Calculated properties

Compound & Symmetry & Case & Functional & Plasma energy of the free electrons [eV] & experiment \\
\hline
CaCu$_2$ & P6$_3$/mmc, #194 & - & r2SCAN, from the optical spectrum & 4.13 & - \\
Li$_2$BaCd$_4$ & I4/mmm, #139 & - & r2SCAN, from the optical spectrum & 4.06 & - \\
Lu6SeS4 & C2/m & - & r2SCAN, from the optical spectrum & 3.14 & - \\
In$_4$SbTe$_3$ & Pm-3m, #221 & - & r2SCAN+rVV10, from the optical spectrum & 6.16 & - \\
Ca$_2$YC$_6$ & C2/m, #12 & - & r2SCAN, from the optical spectrum & 3.61 & - \\
WN2H & P3m1 & - & r2SCAN, from the optical spectrum & 3.32 & - \\
Rh2Ir & R-3m & wavelength: 633, thickness: 10 & PBEsol, from the optical spectrum & 8.09 & - \\
LiCuMn$_5$Te$_8$ & P-42m, #111 & wavelength: 633, thickness: 10 & r2SCAN, from the optical spectrum & 2.28 & - \\
Mo$_4$C$_{15}$O$_3$N$_4$Cl$_8$ & Amm2, #38 & - & r2SCAN, from the optical spectrum & 3.31 & - \\
Li16Cu32GaGe3Si12 & Im-3m & - & r2SCAN, from the optical spectrum & 5.92 & - \\
SnGeSbP & P4mm, #99 & - & r2SCAN, from the optical spectrum & 7.50 & - \\
CaAg$_4$Au & F-43m, #216 & - & r2SCAN, from the optical spectrum & 5.47 & - \\
1T-tantalum diselenide & - & - & r2SCAN, from the optical spectrum & 4.51 & TaSe2 (P63/mmc): plasma energy 0.746 eV (single crystal, along c, polarised reflectivity) \\
Sr$_7$LaBi$_6$Br$_2$ & P4/mmm, #123 & - & r2SCAN+rVV10, from the optical spectrum & 2.31 & - \\
Ca4LaIr & I4/m & wavelength: 633, thickness: 10 & PBEsol, from the optical spectrum & 2.64 & - \\
K$_2$AgAu$_2$ & Imm2, #44 & - & r2SCAN+rVV10, from the optical spectrum & 4.13 & - \\